DFT results

In the lab, unstrained MoSe2 (P63/mmc) shows a band gap of 1.1 eV (indirect). We ran DFT (LDA) on 2H-MoSe2 (P63/mmc) (under +3% of biaxial strain in the (0001) plane) and found that its calculated widest gap near the Fermi level is 0.620 eV and its calculated gap between filled and empty levels is 0.620 eV.

When L10 NiZn is calculated with SevenNet-l3i5 (machine-learned potential), the energy of formation is -0.26 eV per atom.

We ran r2SCAN+D3(BJ) on a two-dimensional structure of HfSSe (C2/m) (2 layers thick) and found that its calculated band gap is 1.14 eV.

When a Br substitutional on S (BrS) in tungstenite (tungsten(IV) sulfide) (P6_3/mmc) (substitution level 1/16) is calculated with rev-vdW-DF2, the lattice constant a is 3.169 Å, the lattice constant c is 12.52 Å, the mean distance from the doped site to its 3 nearest neighbours is 2.655 Å and the change in volume per atom is 1.007 %.

We ran PET-OMat-S+D3(BJ) (machine-learned potential) on an I substitutional on S (IS) (next to 3 Pt) in SnPtS4 (P-3m1) (substitution level 1/16) and found that its substitution energy is 0.61 eV.

We ran DFT (LDA) on Na2SbPN4 (I-4) and found that its longitudinal speed of sound in a polycrystal is 6.239 km/s, its transverse speed of sound in a polycrystal is 3.453 km/s and its elastic Debye temperature is 490.8 K.

We ran DFT-r2SCAN on the (100) surface of BaAl4 (I4/mmm) (6.8 Å film) and found that its calculated band gap is 0.00 eV.

When Hg4ZnSe5 (R3m) is calculated with DFT-PBEsol, the lattice constant a is 4.269 Å and the lattice constant c is 52.55 Å.

We ran WC on a (001) slab of B20 RuGe (P2_13) (7.2 Å slab) (remark: doubtful: it includes the strain energy of another functional's geometry) and found that its surface energy is 1.84 J/m².

We ran SevenNet-l3i5 (machine-learned potential) on Zr3Cu3AuPb2 (P-62m) and found that its shear modulus (Hill average) is 20.99 GPa, its Young's modulus (Hill average) is 58.52 GPa, its elastic constant C11 is 114.7 GPa, its elastic constant C12 is 83.34 GPa, its elastic constant C13 is 76.26 GPa and its elastic constant C33 is 127.7 GPa.

We ran DFT-PBE on the (100) surface of In2GaP3 (I-4m2) (4.0 Å film) (remark: doubtful: it includes the strain energy of another functional's geometry) and found that its surface energy is 0.53 J/m².

When a Ge substitutional on B (GeB) in NaMgBO3 (C2/c) (dopant: Ge, 16.7%) is calculated with DFT-r2SCAN, the lattice constant a is 5.100 Å, the lattice constant b is 8.875 Å, the lattice constant c is 5.541 Å, the mean distance from the doped site to its 3 nearest neighbours is 1.747 Å and the change in volume per atom is 4.905 %.

We ran DFT-PBE on HfZrTi2Mo2N6 (Pm) and found that its density of states within about 0.4 eV of the Fermi level is 0.362 states/eV per atom and its energy of mixing from ZrTiMoN3 and HfTiMoN3 in the Pm structure is 0.240 meV/atom.

When a two-dimensional structure of Bi2PV3C6 is calculated with DFT (LDA), the energy of formation is 0.83 eV per atom.

We ran DFT (LDA) on the (001) surface of Ruddlesden-Popper Ba2SnO4 (I4/mmm) (13.2 Å film) and found that its electron affinity is 1.40 eV.

When Ti5SnN6 (C2/m) is calculated with DFT-r2SCAN, the density of states within about 0.4 eV of the Fermi level is 0.447 states/eV per atom.

We ran DFT-PBE on a (101) slab of YB2C2 (P4/mbm) (8.8 Å slab) and found that its work function is 3.47 eV.

We ran DFT-PBEsol on Sn substituting for In (3-fold site) in In2NAs (R3m) (1 in 14) and found that its density of states within about 0.4 eV of the Fermi level is 0.205 states/eV per atom.

When YScInN3 (P3m1) is calculated with DFT-PBE, the energy of formation is -1.07 eV per atom.

When a Sb substitutional on Ge (SbGe) in a sheet of germanium(II) sulfide (dopant: Sb, 5.56%) is calculated with DFT-PBEsol, the height between the outermost atoms is 2.570 Å, the mean distance from the doped site to its 3 nearest neighbours is 2.593 Å and the change in area per atom is 1.486 %.

As measured, C (diamond, Fd-3m) has a bulk modulus of 442 GPa (isothermal). We ran GFN1-xTB (tight binding) on lonsdaleite (C) (P63/mmc) and found that its bulk modulus is 529 GPa.

We ran DFT-PBEsol on a (001) slab of MgPb (Pmma) (21.4 Å slab) and found that its surface energy is 0.46 J/m².

Experimentally, ZrSiO4 (I41/amd) has a volume of 10.90 Å³/atom (diffraction). When ZrSiO4 (I-4m2) is calculated with rigid-ion Morse (force field), the volume is 24.4 Å³ per atom.

When a (010) slab of TaW (P2/m) (15.9 Å slab) is calculated with DFT-r2SCAN, the density of states within about 0.2 eV of the Fermi level is 0.813 states/eV per atom.

We ran DFT (LDA) on a (0001) slab of 4H-germanium (H-terminated 19.7 Å slab) and found that its work function is 4.38 eV.

When a (001)-oriented slab of AuSn4 (≈10 Å thick, Sn → Sb substitution at the outermost Sn sites) is calculated with DFT-PBE, the density of states within about 0.2 eV of the Fermi level is 0.408 states/eV per atom.

When a (311)-oriented slab of aluminium (≈11 Å thick, Al → Ag substitution at the outermost Al sites) is calculated with DFT-PBEsol, the mean distance to the nearest neighbour is 2.712 Å, the height between the outermost atoms is 9.169 Å and the distance from a replaced site to the nearest atom of the rest of the film is 2.680 Å.

When a (100) slab of HfWO4 (Cmmm) (6.8 Å slab) is calculated with DFT-PBEsol, the mean distance to the nearest neighbour is 1.942 Å, the distance between the film's outermost nuclei is 6.516 Å and the shortest distance between two atoms is 1.867 Å.

When a (11-20) slab of MgCdSSe (P3m1) (10.4 Å slab) is calculated with PBE0@PBE, the calculated smallest direct gap is 3.543 eV.

We ran r2SCAN+rVV10 on ZrTiTe4 (C2/m) and found that its density of states within about 0.4 eV of the Fermi level is 0.361 states/eV per atom.

We ran MACE-MPA-0 (machine-learned potential) on the (010) surface of Ta2O5 (Cmmm) (13.0 Å film) and found that its surface energy is 0.69 J/m².

We ran DFT-PBEsol on RhRu2 (P-3m1) (remark: doubtful: it includes the strain energy of another functional's geometry) and found that its energy of formation is 0.06 eV per atom.